Calculated properties

compound	space group	theory	remark	computed direct gap E_g,dir [eV]	experiment
MgGeN2	#156	DFT (PBE)	doubtful: the gap is so narrow that the bands may be crossed or inverted	0.046	MgGeN2 (Pna21): band gap 4.28 eV (film, optical transmittance)